compound; space group; theory; remark; calculated band-gap energy [eV]; lab value
K2LiVO4; C2/m; HSE06 with spin-orbit coupling; -; 5.65; -
TlYSe2; R-3m; DD-r2SCANH with spin-orbit coupling; -; 1.98; -
MgGe2O5; Cmcm; HSE06; -; 4.44; -
HfW2O8; C2/c; r2SCAN+rVV10; -; 3.59; -
ordered Cd0.2Zn0.8Se0.8S0.2; I-4; r2SCAN; -; 1.78; -
ZrSn(BO3)2; R-3; HSE06; -; 4.63; -
Li2Zn3F8; C2/m; HSE06; -; 6.85; -
Sc2AsTe; P63/mmc; r2SCAN; -; 0.00; -
Fe2O(SO4)2; Cmce; r2SCAN+U; -; 3.10; -
BaTe4O9; C2/c; HSE06; -; 4.30; -
CsSi3As3; Pbam; HSE06; -; 1.86; -
P4ON6; Pnnm; HSE06; -; 6.04; -
defect chalcopyrite CdIn2Te4; I-4; an optimally tuned hybrid with spin-orbit coupling; -; 1.60; band gap = 1.27 eV (optical absorption)
ordered ZnTe0.75Se0.25; R3m; HSE06; -; 1.58; -
KPr3Se4; P63/mmc; r2SCAN+rVV10; 4f levels left out; 0.00; -
Y6In2C; Fm-3m; r2SCAN; -; 0.00; -
Bi2SeS2; R-3m; HSE06; -; 1.62; -
AgMgGaSe3; Cm; DD-r2SCANH with spin-orbit coupling; -; 1.67; -
CaHf(AsO4)2; C2/m; DD-RSH-CAM with spin-orbit coupling; -; 7.71; -
Sc5SiTe4; I4/m; r2SCAN; -; 0.00; -
tetragonal CaWO4; -; r2SCANh; -; 5.53; -
SrH2Cl4; Fdd2; HSE06; -; 7.00; -
BiScO4; P2/c; HSE06; -; 2.62; -
ordered CdSe0.2S0.8; R3m; HSE06; -; 1.71; -
SrMg2O3; Immm; r2SCAN0; -; 6.27; -
Li2HgSiTe4; I-42m; HSE06; -; 1.61; -
ordered Cd0.5Zn0.5Se0.5S0.5; R3m; an optimally tuned hybrid with spin-orbit coupling; -; 2.04; Cd0.5Zn0.5Se0.5S0.5 (wurtzite, P63mc): band gap = 2.43 eV (film, 300 K, optical transmission)
HfMoN2; P-6m2; HSE06; -; 0.00; -
Cs2NaInBi2; Ibam; r2SCAN+rVV10; -; 0.65; -
VSbO4; I41/amd; r2SCAN+rVV10; -; 1.55; -
Ag3InGa2Se6; I-4; DD-r2SCANH with spin-orbit coupling; -; 1.37; -
Ba3Nb6Si4O26; P-62m; HSE06; -; 3.87; -